DFT results

crystal & symmetry & system & method & remark & result & observed \\
\hline
hawleyite (CdS) & - & - & optB88-vdW & - & volume 26 Å^3/atom & volume = 24.81 Å³/atom (diffraction) \\
perovskite-type RbNbO3 & Amm2 & +2.4% uniaxial strain along [001] & PBEsol & - & min. optical phonon freq. at Γ (imag. as negative) 137.0 cm⁻¹; mean electronic dielectric constant ε$_{∞}$ 5.095; zero-frequency electronic refractive index (directional average) 2.257 & - \\
MnFePtNi & Pmmm & - & LDA & - & maximum distance from Pt to its first-shell neighbors 2.562 angstrom & - \\
trigonal HgZn$_{3}$Se$_{4}$ & P3m1 & - & PBE & - & volume 25 Å^3/atom & - \\
Pb$_{3}$GeSe$_{4}$ & - & sheet & HSE06@PBE & - & theoretical band-gap energy 1.5 eV & - \\
VSn$_{2}$S$_{6}$ & - & sheet & PBEsol & - & density of states within about 0.2 eV of the Fermi energy 0.401 states/eV per atom; electron spin polarization in an energy window around E$_{F}$ 92.71 %; largest single-site spin moment (m$_{max}$) 0.954 μ_B & - \\
monoclinic GaAl$_{2}$AsSb$_{2}$ & Cm & - & PBEsol & doubtful & static dielectric constant 14 & - \\
tetragonal AuIn$_{3}$ & I4/mmm & - & PBEsol & - & heat of formation 0.0 eV/atom & - \\
trigonal HfTaCN & P3m1 & - & PBEsol & - & density of states within about 0.2 eV of the Fermi energy 0.664 states/eV per atom; mean Fermi velocity ⟨v$_{F}$⟩ 3.229 10⁵ m/s & - \\
trigonal MgZnO$_{2}$ & P3m1 & - & AM05 & - & volume 12 Å^3/atom & - \\
tetragonal Li$_{6}$O$_{2}$ClBr & P4/mmm & - & PBE+D3(BJ) & - & volume 12 Å^3/atom & - \\
trigonal HfTa$_{3}$C$_{2}$As$_{2}$ & P3m1 & - & MACE-MPA-0 (machine-learned potential) & - & C44 90.01 GPa & - \\
cubic BaTiO3 & Pm-3m & -3% biaxial strain in the (110) plane & GW (G₀W₀@PBE) & - & theoretical minimum direct energy gap 2.977 eV & unstrained BaTiO3 (Pm-3m): band gap = 3.41 eV (thermal gap from high-temperature equilibrium conductivity (above 600 C), conductivity minimum vs PO2) \\
hexagonal TiCO$_{4}$ & P6$_{3}$mc & - & MACE-MPA-0+D3(BJ) (machine-learned potential) & - & volume 16 Å^3/atom & - \\
KNa2SbI6 & P4/m & - & r²SCAN+rVV10 & - & theoretical band-gap energy 0.4 eV & - \\
monoclinic YIn$_{2}$BN$_{4}$ & Cm & P = 6 GPa & PBEsol & - & lattice parameter a 11.73 angstrom; cell parameter along the b axis 3.184 angstrom; unit cell dimension c 4.994 angstrom; ρ 6.866 g/cm³; mean nearest-neighbour distance 1.881 angstrom; average first-shell bond length around the In site 2.183 angstrom & - \\